First-principles data

| Formula | Symmetry | Case | Functional | Remark | Result | experimental value |
|---|---|---|---|---|---|---|
| FeSb2 | Pnnm | (001) surface, 8.3 Å film | PBE | - | total magnetic moment per atom 0.55 Bohr magnetons per atom | - |
| MgZn4S4Se (11-20) | R3m | slab thickness = 3.9 Å | PBEsol | - | E_vac − E_CBM 3.29 eV | - |
| WZ gallium arsenide (10-10) | - | slab thickness = 10.4 Å | PBE+D3(BJ) | doubtful: it includes the strain energy of another functional's geometry | specific surface energy 0.71 J/m² | GaAs (F-43m): surface energy 0.73 J/m² (single crystal, (110) face, indentation bend fracture) |
| matlockite-type BaFI (100) | - | slab thickness = 4.6 Å | HSE06@PBE | - | calculated band gap 5.02 eV | - |
| ordered InSe0.75S0.25 | R3m | - | PBE+D3(BJ) | - | effective mass of electrons 0.07 m_0 | - |
| rock-salt barium selenide (001) | Fm-3m | slab thickness = 13.1 Å | PBE+rVV10L | - | ionization energy 4.24 eV | BaSe (cubic, Fm-3m): ionisation energy 4.7 eV (298 K, photoelectric threshold) |
| vacancy-ordered double perovskite cesium hexabromostannate (111) | - | slab thickness = 6.2 Å | HSE06@PBE | - | E_vac − E_CBM 4.18 eV | - |
| PtNi3Al4 | Cmmm | - | MACE-MPA-0 (machine-learned potential) | - | lowest zone-center optical phonon frequency (negative if imaginary) 92.45 cm⁻¹ | - |
| ordered Sc0.5In0.5N (11-20) | R-3m | slab thickness = 9.8 Å | PBEsol | - | specific surface energy 2.15 J/m² | - |
| MgHfN2 (110) | I-42d | slab thickness = 6.9 Å | optB88-vdW | doubtful: it includes the strain energy of another functional's geometry | specific surface energy 2.03 J/m² | - |
| SnBiSbTe4 | R3m | - | rVV10 | doubtful: the gap is so narrow that the bands may be inverted | effective mass of electrons 0.11 m_0 | - |
| TaWN2 | Pmc2_1 | - | PBE | - | density of states within about 0.4 eV of the Fermi energy 0.394 states/eV per atom | - |
| SrRuO3 | Cmcm | - | PBEsol | - | cell length a 3.206 Å; b 9.983 Å; lattice parameter c 7.389 Å | - |
| ordered NaCl0.6I0.4 | C2/m | - | PBE | - | volume 27.8 Å^3/atom | - |
| HfSnS2Se2 | P3m1 | Te_Se center (next to 3 Sn), substitution level 1/8 | r2SCAN+D3(BJ) | - | cell length a 3.734 Å; lattice parameter c 12.37 Å; mean dopant–neighbour distance over the 3 closest atoms 2.849 Å; per-atom volume change ΔV/V0 1.998 % | - |
| CaCu2Si2 | I4/mmm | (100) surface, 4.1 Å film | PBE | - | mean NN distance 2.460 Å; separation of the film's two opposite outermost atomic planes 2.283 Å; separation of the closest pair of atoms 2.357 Å | - |
| PdRu3 (111) | Pm-3m | slab thickness = 13.1 Å | PBEsol | - | vacuum work function 5.17 eV | - |
| Re2AlB2 (110) | Cmmm | slab thickness = 11.7 Å | r2SCAN | - | mean NN distance 2.092 Å; separation of the film's two opposite outermost atomic planes 10.56 Å; separation of the closest pair of atoms 1.794 Å | - |
| WMoSTe3 | P3m1 | neutral S vacancy, 24-atom cell, from the pure elements | rev-vdW-DF2 | - | defect formation enthalpy ΔHf 4.00 eV | - |
| Cu2SeBr | R3m | (11-20) surface, 5.8 Å film | PBE+D3 | - | density of states within about 0.2 eV of the Fermi energy 1.022 states/eV per atom | - |
| Ge3Si2 | Cm | neutral Si vacancy (site 3 of 4), 30-atom cell, Si-rich | PBEsol | doubtful | defect formation enthalpy ΔHf 2.93 eV | - |
| In2GaP2As | Imm2 | - | r2SCAN+D3(BJ) | - | calculated band gap 0.85 eV | - |
| wurtzite cadmium oxide | - | Y_Cd center, -1% biaxial strain in the (0001) plane, 1/18 doping | PBEsol | - | cell length a 3.601 Å; lattice parameter c 5.806 Å; mean dopant–neighbour distance over the 4 closest atoms 2.141 Å; per-atom volume change ΔV/V0 0.433 % | - |
| rubidium manganese bromide | P6_3/mmc | - | PET-OMat-S (machine-learned potential) | - | volume 33.3 Å^3/atom | volume 31.55 Å³/atom (diffraction) |
| Sc2InGaAl2N6 | C2 | - | PET-OMat-S (machine-learned potential) | - | formation energy from the elements -0.93 eV atom⁻¹ | - |
| BiInSe3 | - | Ga substituting for In in a sheet, under -0.8% of biaxial strain in its plane, 1 in 7 | HSE06+D3(BJ)-ATM | - | calculated maximum bandgap in the neighbourhood of the Fermi energy 1.739 eV; calculated E_LUMO − E_HOMO 1.739 eV | - |
| Sc4In2AlGaN8 | Fmm2 | - | HSE03 | doubtful: it includes the strain energy of another functional's geometry | mixing energy relative to Sc2InAlN4 and Sc2InGaN4 in the Pmm2 structure -1.357 meV per atom | - |
| CsCl-type MgAu | - | Zn_Au center, substitution level 1/16 | r2SCAN | doubtful | ΔE_sub 0.97 eV | - |
| HfZrS3Te | - | neutral V_Zr center in a sheet, relative to the pure elements, supercell of 36 atoms | PBEsol | - | defect formation enthalpy ΔHf 5.90 eV | - |
| TiW2SSe5 | - | 2D sheet | PET-OMAD-S (machine-learned potential) | - | formation energy from the elements -0.76 eV atom⁻¹ | - |
| PdPtTe2 | Pm | Al_Pt center (site 2 of 3), with 25% aluminum | PBEsol | - | density of states within about 0.4 eV of the Fermi energy 0.293 states/eV per atom | - |
| AlBAs2 | I2_12_12_1 | Te_As center (site 1 of 3), substitution level 1/16 | PBEsol | - | cell length a 5.321 Å; b 5.429 Å; lattice parameter c 20.02 Å; mean dopant–neighbour distance over the 2 closest atoms 2.333 Å; per-atom volume change ΔV/V0 1.214 % | - |